DFT results

When CrB (Cmcm) is measured, the density is 6.1 g/cm³ (orthorhombic, 298 K) and the bulk modulus is 269 GPa (powder, X-ray diffraction under hydrostatic compression). When orthorhombic CrB is calculated with DFT (r2SCAN), the shear modulus is 240 GPa, the Young's modulus is 562 GPa, the Poisson ratio is 0.17, the density is 6.31 g/cm³, the hydrostatic bulk modulus is 285 GPa and the universal anisotropy index is 0.07. We ran DFT (r2SCAN) on MnPd4Ag3 in I4/mmm, no. 139 and found that its shear modulus is 40.4 GPa, its Young's modulus is 110 GPa, its Poisson ratio is 0.37, its density is 10.6 g/cm³, its hydrostatic bulk modulus is 137 GPa and its universal anisotropy index is 3.3.